Calculated properties

r2SCAN run on TiNbNi2Zn2 in P-3m1, no. 164, at p = 20 GPa finished: mean atomic volume = 12.1 Å3/atom
HSE06 run on NiAs-type CrTe in P63/mmc finished: mean atomic volume = 23.7 Å3/atom; vs experiment: volume 21.31 Å³/atom (diffraction)
HSE06 run on Au3Ag in Pmm2, no. 25, at p = 1.5 GPa finished: mean atomic volume = 17.4 Å3/atom
rVV10 run on LaIBr2 in Cmc2_1, no. 36, [100] axis strained uniaxially by +1% finished: mean atomic volume = 34.8 Å3/atom
r2SCAN+D4 run on Na3TeF in Pm-3m, no. 221, [111] axis strained uniaxially by +3.6% finished: mean atomic volume = 20.6 Å3/atom
LDA run on trigonal BaSi2, at p = 6 GPa finished: mean atomic volume = 22.0 Å3/atom; vs experiment: BaSi2 (P-3m1) at ambient pressure: volume 25.20 Å³/atom (diffraction)
PET-OMat-S (machine-learned potential) run on InAl2N3 in I-4m2, no. 119 finished: mean atomic volume = 12.3 Å3/atom
HSE06 run on AgCaSbO4 in I-4, no. 82 (remark: doubtful: it relaxed to a cell whose proportions differ from the given one's by over 8%) finished: mean atomic volume = 20.0 Å3/atom
SevenNet-0 (machine-learned potential) run on BaCa3Se4 in P4/mmm, no. 123, at p = 2 GPa finished: mean atomic volume = 28.5 Å3/atom
r2SCAN+rVV10 run on HfMoSe2Te2 in P-6m2 finished: mean atomic volume = 25.1 Å3/atom
r2SCAN+rVV10 run on TiMoIr3Co3 in P-4m2, no. 115 finished: mean atomic volume = 12.8 Å3/atom
r2SCAN+D3(BJ) run on InAlS3 in R3m, no. 160, +1.5% (0001) biaxial strain finished: mean atomic volume = 22.1 Å3/atom
HSE06 run on MgPbCdZnTe4 in P2/m, no. 10 finished: mean atomic volume = 28.9 Å3/atom
MACE-MPA-0 (machine-learned potential) run on NbPd3 in Fmmm finished: mean atomic volume = 15.7 Å3/atom; vs experiment: NbPd3 (I4/mmm): volume 15.01 Å³/atom (diffraction)
HSE06 run on GaAlS2Se in Cm, +1% biaxial strain in the (100) plane finished: mean atomic volume = 23.8 Å3/atom
PET-OMat-S (machine-learned potential) run on Y4Al3N7 in R3m, no. 160 finished: mean atomic volume = 12.0 Å3/atom
LDA run on YScZnNi in F-43m, no. 216 finished: mean atomic volume = 17.6 Å3/atom
r2SCAN+D3(BJ)-ATM run on Rh2PdZn3 in P4/mmm, no. 123, at p = 4 GPa finished: mean atomic volume = 13.1 Å3/atom
r2SCAN+D3(BJ) run on SAt in P-1, no. 2 finished: mean atomic volume = 38.2 Å3/atom
rev-vdW-DF2 run on Pt2AgAu in P2/m, no. 10, -1% (001) biaxial strain finished: mean atomic volume = 16.0 Å3/atom
mBEEF run on Cd3SnSe4 in I-42m, no. 121 finished: mean atomic volume = 31.5 Å3/atom
r2SCANh run on kesterite Cu2CdGeS4 finished: mean atomic volume = 19.8 Å3/atom; vs experiment: Cu2CdGeS4 (Pmn21): volume 19.85 Å³/atom (diffraction)
PET-MAD-S 1.6 (machine-learned potential) run on FrK2F3 in P-3m1, no. 164, [0001] axis strained uniaxially by +2.4% finished: mean atomic volume = 22.6 Å3/atom
PBEsol run on MgVO3 in Cmcm, -3% uniaxial strain along [001] finished: mean atomic volume = 13.6 Å3/atom; vs experiment: unstrained MgVO3 (Cmmm): volume 13.88 Å³/atom (diffraction)
PBEsol run on PdTeSe in P3m1 finished: mean atomic volume = 21.4 Å3/atom
WC run on HfTiVN3 in P3m1, no. 156, +1.6% (0001) biaxial strain finished: mean atomic volume = 10.0 Å3/atom
r2SCAN run on Na2TlTaSe4 in I-42m, no. 121 finished: mean atomic volume = 28.0 Å3/atom
LDA run on CaZnO2 in P-4m2, no. 115 finished: mean atomic volume = 12.5 Å3/atom
HSE12+SOC run on Nb3Mo2 in I4/mmm, no. 139 finished: mean atomic volume = 16.7 Å3/atom
MACE-MPA-0+D3(BJ) (machine-learned potential) run on Sc2InGaN4 in P3m1, +1.6% uniaxial strain along [0001] finished: mean atomic volume = 13.9 Å3/atom
HSE03 run on Gd2Co2Si5Ge in Amm2, no. 38 finished: mean atomic volume = 15.8 Å3/atom
HSE06 run on kesterite Cu2ZnGeTe4, -0.5% (110) biaxial strain finished: mean atomic volume = 27.3 Å3/atom